Computed values

Crystal	Symmetry	Case	measured	Method	Remark	Result
CaMg5Sn6	-	(010) surface slab, ~14 Å slab cut parallel to the {110} planes of the tetragonal parent structure	-	r2SCAN	-	work function Φ 3.8 eV
ScInGa2Al3N7	Cm, no. 8	-	-	r2SCAN	-	conduction-band effective mass 0.29 m₀
Sc2InN3	C2/c, no. 15	-	-	HISS	-	calculated bandgap 3.1 eV
MnS2	R-3m	sheet, 1 layer	-	rev-vdW-DF2	-	total magnetic moment per atom 0.9 μB per atom
HfAg4Zn5	P4/mmm, no. 123	(110) face, 4.3 Å thick	-	HSE06	-	work function Φ 4.2 eV
ordered AlAs0.5Sb0.5	C2/m, no. 12	selenium at the antimony position (SeSb), site fraction 1/18	-	LDA	doubtful: it includes the strain energy of another functional's geometry	substitution energy -1.3 eV
Sc2Pt4AlSi3	P-4m2, no. 115	neutral silicon-on-scandium antisite defect (SiSc), 40-atom supercell, referenced to the pure elements	-	MS-PBEl	doubtful: it includes the strain energy of another functional's geometry	formation energy 4.2 eV
A15 Nb3Ge	-	magnesium at the niobium position (MgNb), with 8.33% magnesium	-	HISS	-	density of states within about 0.4 eV of the Fermi energy 0.558 states/eV per atom
Y2FeCo3Si4	P-4m2	-	-	r²SCAN+rVV10	-	density of states within about 0.4 eV of the Fermi energy 0.510 states/eV per atom
Ni2BiS	Pmma, no. 51	atomically thin sheet, 1-layer slab	-	rev-vdW-DF2	-	formation energy -0.2 eV/atom
cubic CaGeO3 perovskite	Pm-3m, no. 221	-	CaGeO3 (Pnma): volume = 10.32 Å³/atom (diffraction)	AFQMC	-	volume per atom 10 Å3/atom
lisiguangite (CuPtBiS3)	-	(001) face, 12.5 Å thick	-	HSE06	-	calculated bandgap 1.6 eV
ZrSnS2Se2	Cm, no. 8	atomically thin sheet, 1-layer slab	-	rev-vdW-DF2	-	density of states within about 0.2 eV of the Fermi energy 0.168 states/eV per atom
WMo5N3	P3m1, no. 156	-	-	HSE06	-	density of states within about 0.4 eV of the Fermi energy 0.412 states/eV per atom
RbAgSiF6	P312, no. 149	neutral interstitial silicon (Si_{i}), 27-atom supercell, referenced to the pure elements	-	SevenNet-0 (machine-learned potential)	-	formation energy 2.5 eV
Ca2ZnNAs	P21/m	-	-	PET-OMAD-S+D3(BJ) (machine-learned potential)	-	volume per atom 18 Å3/atom